At the SevenNet-0 (machine-learned potential) level, NaTlSb2Se4 (space group No. 12) (+2% axial strain in the [001] direction) shows a volume of 28.5 Å³/atom.
At the DFT (PBE) level, palladium (biaxial ε∥ = +2%, (001) plane) shows a volume of 15.6 Å³/atom. Experimentally, unstrained Pd (Fm-3m) has a volume of 14.75 Å³/atom (diffraction).
According to MACE-MPA-0 (machine-learned potential), PbCaFeTaO6 (space group No. 216) has a volume of 12.9 Å³/atom.
According to MACE-MPA-0 (machine-learned potential), MgCdZn2O4 (space group Cm) has a volume of 13.4 Å³/atom.